Computed values

When a B_N center (site 3 of 3) in HfSc4N5 (Immm) (10% B substitution) is calculated with r²SCAN, the lattice constant a is 3.210 angstrom, the lattice parameter b is 4.530 angstrom, the cell parameter along the c axis is 16.14 angstrom, the mean dopant-site bond length (CN = 6) is 2.303 angstrom and the volume change per atom is 3.024 %.

When an Al_Ga center (site 2 of 2) in manganese gallate (MnGa2O4) (I-4) (1 of 10 replaced) is calculated with r²SCAN, the lattice constant a is 4.728 angstrom, the cell parameter along the c axis is 8.381 angstrom, the mean dopant-site bond length (CN = 4) is 1.758 angstrom and the volume change per atom is -0.779 %.

We ran r²SCAN on a Cr_V center in RuMoV (P4/nmm) (1 of 8 replaced) and found that its lattice constant a is 3.027 angstrom, its cell parameter along the c axis is 9.266 angstrom, its mean dopant-site bond length (CN = 8) is 2.571 angstrom and its volume change per atom is -0.364 %.

When a substitutional boron impurity at the copper site (5-fold site) in mcbirneyite (V₂Cu₃O₈) (1/6 substitution) is calculated with r²SCAN, the lattice constant a is 5.104 angstrom, the lattice parameter b is 5.373 angstrom, the cell parameter along the c axis is 6.606 angstrom, the mean dopant-site bond length (CN = 5) is 1.957 angstrom and the volume change per atom is 0.490 %.

We ran r²SCAN on LiSbS2 (R-3) and found that its lattice constant a is 14.02 angstrom and its cell parameter along the c axis is 9.395 angstrom. In the lab, it shows a = 13.902, c = 9.207 Å (experimental cell quoted from the ICSD).

We ran PBEsol on a Nb_Ni center in awaruite (FeNi3) (1 of 24 replaced) and found that its lattice constant a is 3.511 angstrom, its mean dopant-site bond length (CN = 12) is 2.539 angstrom and its volume change per atom is 1.927 %.

When silver(II) sulfate (AgSO4) (I-4) is calculated with r²SCAN, the lattice constant a is 5.892 angstrom, the cell parameter along the c axis is 4.683 angstrom, the density is 4.165 g cm⁻³, the mean distance to the closest neighbouring atom is 1.600 angstrom and the smallest interatomic separation is 1.483 angstrom.

When a Nb_Zr center in Ti2ZrHfSi8 (Pmm2) (1 of 4 replaced) is calculated with r²SCAN, the lattice constant a is 3.591 angstrom, the lattice parameter b is 3.612 angstrom, the cell parameter along the c axis is 14.05 angstrom, the mean dopant-site bond length (CN = 10) is 2.750 angstrom and the volume change per atom is -0.797 %.

We ran r²SCAN on a Bi_S center in cesium hydrogen sulfide (CsHS) (I4/m) (1 of 8 replaced) and found that its lattice constant a is 8.502 angstrom, its cell parameter along the c axis is 9.247 angstrom, its d_avg (doped site to nearest atom) is 1.826 angstrom and its volume change per atom is 5.828 %.

When Cu3CsO2 (P-3m1) is calculated with HSE06, the lattice constant a is 5.288 angstrom and the cell parameter along the c axis is 5.595 angstrom. When Cu3CsO2 (P-3m1) is measured, a = 5.25, c = 5.442 Å (diffraction).

When Pb substituting for Sn in Hf3Sn2S2Se8 (P-3m1) (1 in 6) is calculated with r2SCAN+D3(BJ), the lattice constant a is 3.757 angstrom, the cell parameter along the c axis is 30.76 angstrom, the mean dopant-site bond length (CN = 6) is 2.728 angstrom and the volume change per atom is 0.429 %.

We ran r²SCAN on In2RhLa (Cmcm) and found that its lattice constant a is 4.572 angstrom, its lattice parameter b is 10.13 angstrom, its cell parameter along the c axis is 8.022 angstrom, its density is 8.426 g cm⁻³, its mean distance to the closest neighbouring atom is 2.736 angstrom and its smallest interatomic separation is 2.639 angstrom. In experiments on it, a = 4.482 Å (polycrystal, X-ray diffraction, on the paper's own axes).

We ran r²SCAN on an As_Ge center (site 1 of 8) in SnGe8Si3 (P3m1) (1 of 32 replaced) and found that its lattice constant a is 4.021 angstrom, its cell parameter along the c axis is 19.82 angstrom, its mean dopant-site bond length (CN = 4) is 2.498 angstrom and its volume change per atom is 0.424 %.

When a P_As center in Sc4AsTe3 (Cmmm) (1 of 4 replaced) is calculated with r²SCAN, the lattice constant a is 8.255 angstrom, the lattice parameter b is 11.59 angstrom, the cell parameter along the c axis is 4.049 angstrom, the mean dopant-site bond length (CN = 6) is 2.592 angstrom and the volume change per atom is -0.468 %.

When a C_Si center in hexagonal pentatitanium trisilicide (5.56% C substitution) is calculated with r²SCAN, the lattice constant a is 7.405 angstrom, the cell parameter along the c axis is 5.094 angstrom, the mean dopant-site bond length (CN = 11) is 2.639 angstrom and the volume change per atom is -1.521 %.

When HgCd5Se6 (R3) is calculated with r²SCAN, the lattice constant a is 7.525 angstrom and the cell parameter along the c axis is 42.56 angstrom.

We ran r²SCAN on a Ge_Ga center (site 3 of 5) in SnGa7Ba2 (C222) (1 of 21 replaced) and found that its lattice constant a is 6.648 angstrom, its lattice parameter b is 6.635 angstrom, its cell parameter along the c axis is 10.69 angstrom, its mean dopant-site bond length (CN = 4) is 2.797 angstrom and its volume change per atom is 0.230 %.

When ZrW3S6Te2 (Imm2) is calculated with r2SCAN+D3(BJ), the lattice constant a is 3.338 angstrom, the lattice parameter b is 25.92 angstrom, the cell parameter along the c axis is 5.807 angstrom, the density is 7.208 g cm⁻³, the mean distance to the closest neighbouring atom is 2.478 angstrom and the mean W–neighbor distance (3 nearest neighbors) is 2.413 angstrom.

We ran r²SCAN on Ga substituting for Pb in Pb2TaRuO6 (R-3) (1 in 6) and found that its lattice constant a is 5.653 angstrom, its cell parameter along the c axis is 13.77 angstrom, its mean dopant-site bond length (CN = 12) is 2.849 angstrom and its volume change per atom is -0.776 %.

When GaInP2 (Cm) is calculated with HSE06, the lattice constant a is 13.30 angstrom, the lattice parameter b is 4.008 angstrom, the cell parameter along the c axis is 6.980 angstrom, the density is 4.466 g cm⁻³, the mean distance to the closest neighbouring atom is 2.414 angstrom and the ∠(a, c) of the conventional cell is 99.82 °.

When CuAuSi (F-43m) is calculated with r²SCAN, the lattice constant a is 5.743 angstrom.

We ran r²SCAN on CaSr6Ba2 (C2/m) and found that its lattice constant a is 13.45 angstrom, its lattice parameter b is 6.173 angstrom, its cell parameter along the c axis is 12.89 angstrom, its density is 2.720 g cm⁻³, its mean distance to the closest neighbouring atom is 4.191 angstrom and its ∠(a, c) of the conventional cell is 106.5 °.

We ran r²SCAN on BiAgCa (Cmc21) and found that its lattice constant a is 4.849 angstrom, its lattice parameter b is 8.406 angstrom and its cell parameter along the c axis is 7.835 angstrom.

When a Hf_Li center (site 2 of 2) in hexagonal lithium peroxide (1 of 16 replaced) is calculated with HSE06, the lattice constant a is 3.092 angstrom, the cell parameter along the c axis is 8.268 angstrom, the mean dopant-site bond length (CN = 6) is 2.052 angstrom and the volume change per atom is 6.756 %.